ordered Ta0.5Nb0.5NiSi in Pmn21, no. 31 was studied in HSE06 hybrid DFT, where its volume per atom equals 13.3 Å³ per atom.

V2CoNi5 in I4/mmm, no. 139 was studied in SevenNet-l3i5 (machine-learned potential), where its volume per atom equals 11.2 Å³ per atom.

Within DFT (PBEsol), NbVMoSi2 in Cmmm, no. 65 is found to have a volume per atom of 14.2 Å³ per atom.

CeRhP in I41md, no. 109 was studied in DFT (PBEsol), where its volume per atom equals 18.6 Å³ per atom.

Within DFT (PBEsol), Zr3NbN4 in R-3m, no. 166 is found to have a volume per atom of 11.4 Å³ per atom.

Mn5FePt2Ni8 in P-1, no. 2 was studied in MACE-MPA-0 (machine-learned potential), where its volume per atom equals 12.4 Å³ per atom.

Within SevenNet-l3i5 (machine-learned potential), ordered ScZr1.5Ti1.5P2 in Pmm2, no. 25 is found to have a volume per atom of 17.2 Å³ per atom.

As measured, Zr2CS (P63/mmc) has a volume of 15.12 Å³/atom (diffraction). Within PET-MAD-S 1.6 (machine-learned potential), zirconium carbosulfide MAX phase in P63/mmc, no. 194 is found to have a volume per atom of 15.5 Å³ per atom.

Within HSE06 hybrid DFT, ScAgSnS4 in Imma, no. 74 is found to have a volume per atom of 22.3 Å³ per atom.

Within DFT (PBEsol), Mo3InS3 in P63/m, no. 176 is found to have a volume per atom of 19.4 Å³ per atom.

Within DFT (PBEsol), CrAl in Pnma, no. 62 (remark: doubtful) is found to have a volume per atom of 12.6 Å³ per atom.

Within r2SCAN meta-GGA, VCr7Fe in Fmm2 is found to have a volume per atom of 11.5 Å³ per atom.